Simulation summary

1. CuPt-ordered In2AsSb (R3m): RPA@r2SCAN E_form -0.21 eV atom⁻¹
2. A15 Cr3Ru (Pm-3n, cubic): RPA@r2SCAN E_form 0.09 eV atom⁻¹
3. Li4Zn3 (I4/mmm, tetragonal): r2SCAN E_form -0.12 eV atom⁻¹
4. Cs4RbKBi2 (P-6, hexagonal): r2SCAN E_form -0.51 eV atom⁻¹
5. ScIn2Te4 (R-3m, rhombohedral): PET-OMAD-S (machine-learned potential) (remark: doubtful: it includes the strain energy of another functional's geometry) E_form -0.56 eV atom⁻¹
6. C8H18N2O4 (C2/m, monoclinic): LDA (remark: doubtful: it includes the strain energy of another functional's geometry) E_form -0.57 eV atom⁻¹
7. Sc5Sb4S (Immm): MACE-MPA-0 (machine-learned potential) E_form -1.09 eV atom⁻¹
8. calcium zirconium trioxide (R-3c, rhombohedral): HSE06 E_form -3.44 eV atom⁻¹; vs expt.: CaZrO3 (Pnma): formation enthalpy -1767 kJ/mol (298 K, Kubaschewski's thermochemical tables)